First-principles data

Experimentally, TiS2 (P-3m1) has a = 3.408, c = 5.699 Å (hexagonal layered, powder). Calculations on 1T-titanium(IV) sulfide with GGA-PBEsol yield a cell parameter a of 3.353 Å and a lattice constant c of 5.652 Å.